First-principles data

With PET-OMat-S (machine-learned potential), we obtain for Fe8SnGeSi6 (R3) a bulk modulus K of 179 GPa.
With PET-OMat-S (machine-learned potential), we obtain for Fe3NiB4 (Pm) a bulk modulus K of 258 GPa.
With SevenNet-0 (machine-learned potential), we obtain for Ti2TaPd3Si2Ge (Pm) a bulk modulus K of 163 GPa.
Calculations on CoPdSi2 (P21) with PET-OMat-S (machine-learned potential) yield a bulk modulus K of 182 GPa.
With PET-MAD-S 1.6 (machine-learned potential), we obtain for HfTi4VN6 (P3m1) a bulk modulus K of 254 GPa.
With GFN1-xTB (tight binding), we obtain for Si3Ge2C3 (Fmm2) a bulk modulus K of 143 GPa.
With PBEsol, we obtain for PdSeS (P21/c) a bulk modulus K of 43 GPa.
Calculations on cubic VFeSb with r2SCAN yield a bulk modulus K of 175 GPa.
Calculations on ScYO3 (R32) with PBEsol yield a bulk modulus K of 164 GPa.
With PET-OMAD-S (machine-learned potential), we obtain for In3PAsSb (P3m1) a bulk modulus K of 52 GPa.
With EAM (force field), we obtain for AgCu6 (C2/m) a bulk modulus K of 141 GPa.
With MACE-MPA-0 (machine-learned potential), we obtain for TiVO4 (P-421m) a bulk modulus K of 195 GPa.
Calculations on Al3Ga3Sb2As4 (P3m1) with PET-OMAD-S (machine-learned potential) yield a bulk modulus K of 59 GPa.
Calculations on SnGe2O6 (C2) with PBE yield a bulk modulus K of 29 GPa.
Calculations on cubic BaSnO3 (Pm-3m) with PBE yield a bulk modulus K of 135 GPa. Measurements on it find a bulk modulus of 176 GPa (cubic perovskite, powder, 300 K, high-pressure synchrotron x-ray diffraction).
With MACE-MPA-0+D3(BJ) (machine-learned potential), we obtain for In4GaSbAs4 (Imm2) a bulk modulus K of 56 GPa.
Calculations on YScInN3 (I4mm) with PBEsol yield a bulk modulus K of 180 GPa.
Calculations on MnFeNi (P3m1) with MEAM (force field) yield a bulk modulus K of 164 GPa.
Calculations on AlGa2As3 (Cmc21) with PBEsol yield a bulk modulus K of 71 GPa.
With MACE-MPA-0 (machine-learned potential), we obtain for TiMoN (I41md) a bulk modulus K of 235 GPa.
With PBEsol, we obtain for TaNb2WO8 (Cmm2) a bulk modulus K of 266 GPa.
Calculations on Hf2MoWO10 (Pm) with MACE-MPA-0 (machine-learned potential) yield a bulk modulus K of 26 GPa.
Calculations on GaBP2 (P3m1) with PET-OMat-S (machine-learned potential) yield a bulk modulus K of 102 GPa.
With LDA, we obtain for SrCaTi2O6 (Fm-3m) a bulk modulus K of 203 GPa.
Calculations on AlWCN (P3m1) with PET-OMat-S (machine-learned potential) yield a bulk modulus K of 208 GPa.
Calculations on Cd2Zn2SnGeO8 (Pmm2) with PBEsol yield a bulk modulus K of 149 GPa.
Calculations on Fe3Ni2 (C2/m) with EAM (force field) yield a bulk modulus K of 212 GPa. When Fe0.60Ni0.40 (alloy, Fm-3m) is measured, the bulk modulus is 129 GPa (paramagnetic-state modulus).
With PBEsol, we obtain for In3AlGaAs5 (Cm) a bulk modulus K of 61 GPa.
Calculations on AlGa2As2Sb (P1) with PET-OMat-S+D3(BJ) (machine-learned potential) yield a bulk modulus K of 62 GPa.
Calculations on In3Al2NAs4 (R3m) with PBEsol yield a bulk modulus K of 69 GPa.
With PET-MAD-S 1.6 (machine-learned potential), we obtain for CdHg4STe4 (Cm) a bulk modulus K of 41 GPa.
Calculations on Hf6Al2CN (C2/m) with PET-OMAD-S (machine-learned potential) yield a bulk modulus K of 134 GPa.